First-principles data

Q: What does HSE06 give for monoclinic ordered Pb₂CdTe₂.₅Se₀.₅ (space group C2/m) (ε_biax = -2% in the (001) plane)?
A: The volume is 31.0 Å³ per atom.

Task: estimate the PBEsol result for monoclinic SnCsH (space group P2₁/m).
Answer: volume 32.3 Å³ per atom

Task: estimate the LDA result for Au (uniaxial strain ε = -2.4% along [110]).
Answer: volume 16.8 Å³ per atom
Experimentally, unstrained Au (Fm-3m) has a volume of 16.88 Å³/atom (293 K, diffraction).

Task: estimate the PBEsol result for monoclinic Sb₂RuFeO₆ (space group Cm) (uniaxial strain ε = -3% along [100]).
Answer: volume 12.8 Å³ per atom

Q: What does PBEsol give for Ta2VO6 (space group P42/mnm) (+2% biaxial strain in the (100) plane) (remark: not the ground state)?
A: The volume is 11.5 Å³ per atom.
In experiments on unstrained Ta2VO6 (P42/mnm), the volume is 11.05 Å³/atom (diffraction).

Q: What does MACE-MPA-0 (machine-learned potential) give for monoclinic Al₆NiTi (space group C2/m) (83% unlike-species pairs, C2/m ordering)?
A: The volume is 14.9 Å³ per atom.

Q: What does EAM (force field) give for orthorhombic NiCo₂Zr₂ (space group Immm) (ε_biax = -0.8% in the (001) plane)?
A: The volume is 15.0 Å³ per atom.

Q: What does PBEsol give for hexagonal Mo₂ScB₆ (space group P6/mmm)?
A: The volume is 8.8 Å³ per atom.

Q: What does PET-OMat-S (machine-learned potential) give for triclinic InSbS₃Se (space group P1)?
A: The volume is 31.8 Å³ per atom.

Q: What does HSE06 give for tetragonal Rb₂TeCl₄I₂ (space group I4/m)?
A: The volume is 38.2 Å³ per atom.

Q: What does PET-OMAD-S (machine-learned potential) give for rock-salt TiC (space group Fm-3m) (uniaxial strain ε = +0.5% along [110])?
A: The volume is 9.9 Å³ per atom.
Experiment gives unstrained TiC (Fm-3m) a volume of 10.13 Å³/atom (diffraction).

Task: estimate the SOGGA result for MgCu2SnS4 (space group P-42m).
Answer: volume 20.0 Å³ per atom

Task: estimate the r²SCAN+rVV10 result for rhombohedral NbBiPb₂O₆ (space group R3).
Answer: volume 15.7 Å³ per atom

Q: What does r2SCAN give for rhombohedral Ga₅Ni₂RhRu₂ (space group R-3m)?
A: The volume is 13.0 Å³ per atom.

Q: What does LDA give for cubic TaZrK₂O₆ (space group Fm-3m)?
A: The volume is 13.2 Å³ per atom.

Task: estimate the SevenNet-0 (machine-learned potential) result for rhombohedral FeLa₂LiO₆ (space group R-3) (uniaxial strain ε = -0.75% along [0001]) (remark: not the ground state).
Answer: volume 11.7 Å³ per atom

Task: estimate the SevenNet-0 (machine-learned potential) result for cubic BaGeSi (space group P2₁3).
Answer: volume 27.6 Å³ per atom

Q: What does HSE06 give for hexagonal LaSH (space group P-6m2)?
A: The volume is 18.1 Å³ per atom.

Q: What does EAM (force field) give for Ta7W (space group Cmmm) (+1% uniaxial strain along [100])?
A: The volume is 17.7 Å³ per atom.

Q: What does BEEF-vdW give for orthorhombic SnLa₃Mg₂ (space group Cmmm) (uniaxial strain ε = -1.2% along [010])?
A: The volume is 31.1 Å³ per atom.

Task: estimate the PBEsol result for monoclinic ordered Rb₂Te₀.₅S₀.₅Se₂ (space group Cm) (ε_biax = +1.6% in the (100) plane).
Answer: volume 33.7 Å³ per atom

Task: estimate the MACE-MPA-0 (machine-learned potential) result for rhombohedral Al₂In₃N₂Sb₃ (space group R3m).
Answer: volume 24.8 Å³ per atom

Q: What does PBEsol give for hexagonal RuMoGe (space group P-6m2)?
A: The volume is 14.3 Å³ per atom.

Task: estimate the MACE-MPA-0 (machine-learned potential) result for rhombohedral Pt₃Mo (space group R-3m).
Answer: volume 15.6 Å³ per atom

Q: What does MACE-MPA-0 (machine-learned potential) give for tetragonal RhTa₄Si (space group I422)?
A: The volume is 16.8 Å³ per atom.

Task: estimate the PBEsol result for HfTa2C (space group Cmmm) (Cmmm order with 44% unlike pairs).
Answer: volume 15.6 Å³ per atom

Task: estimate the optB86b-vdW result for CdO (space group Fm-3m) (+0.8% biaxial strain in the (001) plane).
Answer: volume 13.4 Å³ per atom
As measured, unstrained CdO (Fm-3m) has a volume of 12.95 Å³/atom (diffraction).

Q: What does r2SCAN give for Mo2RhCo (space group P4/mmm)?
A: The volume is 13.6 Å³ per atom.

Q: What does PET-OMAD-S+D3(BJ) (machine-learned potential) give for triclinic C₁₆H₁₁IO (space group P1) (P = 1 GPa)?
A: The volume is 9.4 Å³ per atom.

Q: What does MACE-MPA-0 (machine-learned potential) give for orthorhombic Mo₁₃Ti₃ (space group Amm2)?
A: The volume is 15.8 Å³ per atom.

Task: estimate the PBEsol result for orthorhombic ordered Sb₂Se₀.₅Te₂.₅ (space group Imm2) (P = 1.5 GPa).
Answer: volume 28.9 Å³ per atom

Q: What does PBEsol give for monoclinic Ga₂F₃ (space group C2/m) (P = 16 GPa)?
A: The volume is 11.4 Å³ per atom.